DFT results

DFT (r2SCAN) gives the palladium sulfide Pd4S in P-42_1c, tetragonal a volume of 14.9 Å³/atom.
Measurements on MnIrSn (F-43m) find a volume of 19.69 Å³/atom (diffraction). DFT (r2SCAN) gives MnIrSn in F-43m a volume of 19.2 Å³/atom.
r²SCAN+rVV10 gives the thallium aluminum selenide Tl3AlSe4 in I-42m, tetragonal a volume of 27.2 Å³/atom.
DFT (r2SCAN) gives TbPtSn intermetallic in Pnma, orthorhombic a volume of 21.9 Å³/atom.
r²SCAN+D4 gives HfTe2 in P63mc a volume of 32.0 Å³/atom.
DFT (r2SCAN) gives Nd2NiIrC4 in Pmm2 a volume of 13.9 Å³/atom.
Experiment gives Cu2HgGeS4 (I-42m) a volume of 19.84 Å³/atom (diffraction). DFT (r2SCAN) predicts that stannite Cu2HgGeS4 in I-42m has a volume of 20.0 Å³/atom.
Measurements on MgTe (P63mc) find a volume of 32.42 Å³/atom (diffraction). r²SCAN+rVV10 gives wurtzite MgTe a volume of 33.4 Å³/atom.
DFT (r2SCAN) predicts that NiAs-type IrSb has a volume of 19.5 Å³/atom.
r²SCAN+rVV10 gives Br2Mo3Se2 in P-1, triclinic a volume of 22.6 Å³/atom.
r²SCAN+rVV10 gives the thallium erbium bromide Tl3ErBr6 in C2, monoclinic a volume of 37.6 Å³/atom.
As measured, I2O6Pd (Pbca) has a volume of 14.76 Å³/atom (293 K, diffraction). DFT (r2SCAN) predicts that I2O6Pd in P-1, triclinic has a volume of 16.3 Å³/atom.
DFT (r2SCAN) predicts that the titanium niobium germanide TiNb4Ge3 in I4/mcm, tetragonal has a volume of 16.4 Å³/atom.
r²SCAN+D4 predicts that Bi3Cl4O4Y in Pmm2, orthorhombic has a volume of 18.5 Å³/atom.
In the lab, OSnYb3 (Pm-3m) shows a volume of 22.63 Å³/atom (diffraction). r²SCAN+rVV10 gives inverse perovskite OSnYb3 a volume of 21.2 Å³/atom.
DFT (r2SCAN) predicts that HfTi2 in P6/mmm has a volume of 19.1 Å³/atom.